Simulation summary

Task: estimate the r2SCAN result for LaFeGe2O7 (space group C2).
Answer: net magnetic moment μ 0.0 μ_B/atom

Q: What does r2SCAN give for a (1 0 1)-oriented surface of tetragonal V₃Re₄Al (space group I4/mmm)?
A: The E_surf is 3.5 J m-2.

Q: What does G0W0 with spin-orbit coupling give for monoclinic IrSiAsP (space group P2₁/c)?
A: The computed band-gap energy is 1.5 eV.

Q: What does r2SCAN give for a (1 0 1)-oriented surface of monoclinic TiO?
A: The E_surf is 1.4 J m-2.

Task: estimate the r2SCAN result for Y2AlSi2 (space group Immm).
Answer: ΔE_f -0.8 eV per atom

Task: estimate the r2SCAN result for the He interstitial in monoclinic Ga₃AlN₄ (space group Pm).
Answer: binding energy of an extra helium atom to the host lattice -1.88 eV, change in cell volume induced by one extra helium atom 3.1 Å³ and change in the cell's net magnetic moment due to a single helium interstitial 0.00 Bohr magnetons

Task: estimate the r2SCAN result for rhombohedral NiAl₆TiO₁₂ (space group R3) (remark: the magnetic order is undecided).
Answer: net magnetic moment μ 0.1 μ_B/atom

Q: What does r2SCAN give for a (11-22)-oriented surface of hexagonal Sc₂Co₃Si (space group P6₃/mmc)?
A: The work function is 3.8 eV.

Task: estimate the r2SCAN+U result for hexagonal ZnTiO₃.
Answer: average volume per atom 10 Å^3/atom

Q: What does r2SCAN give for a (1 1 0)-oriented surface of cubic Ba₂ZnTaO₆ (space group Fm-3m)?
A: The work function is 6.1 eV.

Q: What does HSE06 give for rhombohedral Sc₁₂Ga₃SbO₂₄ (space group R3)?
A: The net magnetic moment μ is 0.0 μ_B/atom.

Q: What does r2SCANh give for triclinic Fe₆AlMoP₈Se₈ (space group P1)?
A: The computed band-gap energy is 0.4 eV.

Q: What does HSE06 give for monoclinic GeSeS (space group P2₁/c)?
A: The computed direct band gap is 2.94 eV and the computed E_g (with SOC) is 2.58 eV.

Q: What does r2SCAN give for a (1 1 0)-oriented surface of inverse perovskite LiBaF₃?
A: The ionization potential (IP) is 8.4 eV.

Task: estimate the r2SCAN result for rhombohedral Tl₂Ca₂Te₃ (space group R-3m).
Answer: G-modulus 16 GPa and E 39 GPa

Q: What does DD-RSH-CAM give for orthorhombic Li₆O₂Te (space group Pbam)?
A: The computed band gap energy E_g from DD-RSH-CAM is 3.76 eV.

Q: What does the study of doping limits (r2SCAN+rVV10, against HSE06's band edges) give for Rb2BiInS4 (space group P2/c)?
A: The E_F − E_V at the p-type doping limit is 0.28 eV, the n-type pinning energy below the CBM is 0.82 eV and the higher of the two doping limits, each measured into the gap from its band edge is 0.82 eV.

Q: What does r2SCAN+rVV10 give for a (0 1 0)-oriented surface of monoclinic ZnTiN₂ (space group Pm)?
A: The ionization potential (IP) is 5.4 eV.

Q: What does r2SCAN give for hexagonal RbScO₂ (space group P6₃/mmc)?
A: The average volume per atom is 15 Å^3/atom.
Measurements on RbScO2 (P63/mmc) find a volume of 14.63 Å³/atom (diffraction).

Task: estimate the a learned potential, on a structure that the potential relaxed and DFT didn't result for LiRh4In4Al (space group C2/m).
Answer: equilibrium volume V_0 from ML force field relaxation only (no DFT relaxation) 15.64 Å^3/atom, MLFF formation energy E_form of the MLFF-optimised structure without DFT re-optimisation -0.561 eV per atom and energy relative to competing phases from a machine-learning potential, on a geometry optimized with the potential but not with DFT 78 meV atom⁻¹

Q: What does HSE06 give for orthorhombic LiB₆C (space group Cmce)?
A: The computed band-gap energy is 3.3 eV.

Task: estimate the the study of adsorption in HSE06 (starting from r2SCAN's structures) result for a (0001)-oriented surface of rhombohedral Sr₄SnSi (space group R-3m).
Answer: E_ads(S) from HSE06 -1.82 eV

Q: What does HSE06 give for tetragonal Rb₂BiNbO₆ (space group P4mm)?
A: The computed band-gap energy is 0.8 eV.

Task: estimate the r2SCAN+rVV10 result for rhombohedral (CO₂)₃(BCl₃) (space group R3).
Answer: average volume per atom 19 Å^3/atom

Q: What does r2SCAN give for BaTi10Tc8Ge2 (space group P4/nmm)?
A: The average volume per atom is 18 Å^3/atom.

Q: What does r2SCAN give for triclinic La₁₆FeIr₇O₄₈ (space group P-1) (remark: the magnetic order is undecided)?
A: The net magnetic moment μ is 0.1 μ_B/atom.

Task: estimate the r2SCAN result for a (1 0 1)-oriented surface of tetragonal BaMg₉Pt₂ (space group I4₁/amd) (remark: on the Mg side of (101), nearest to Mg).
Answer: H₂S dissociation barrier relative to the adsorbed molecule at the r2SCAN level 0.02 eV and r2SCAN saddle-point energy for H₂S dissociation -0.33 eV

Q: What does r2SCAN give for orthorhombic Mg₂SeS (space group Pnma)?
A: The net magnetic moment μ is 0.0 μ_B/atom.

Task: estimate the the study of a defect (r2SCAN, against HSE06's band edges, with one trapped carrier's self-interaction removed) result for Ca on La's site in La3YSe6 (space group Ia-3).
Answer: E_form (mid-gap Fermi level, growth conditions favoring the defect) 0.37 eV

Task: estimate the r2SCAN+rVV10 result for a (1 0 0)-oriented surface of monoclinic V₇Te₁₀ (space group C2/m).
Answer: E_surf 0.7 J m-2

Q: What does r2SCAN, against HSE06's band edges give for a Be atom occupying an Al lattice site in monoclinic CsRbTlAlS₄ (space group C2/c)?
A: The donor energy level below the bottom of the conduction band is 1.34 eV, the acceptor ionization energy ΔE_A from the valence band edge is 1.21 eV and the depth of the deepest CTL from the closest band edge is 1.21 eV.

Q: What does r2SCAN give for Cd2SnGeN4 (space group I-42m)?
A: The ΔE_f is 0.1 eV per atom.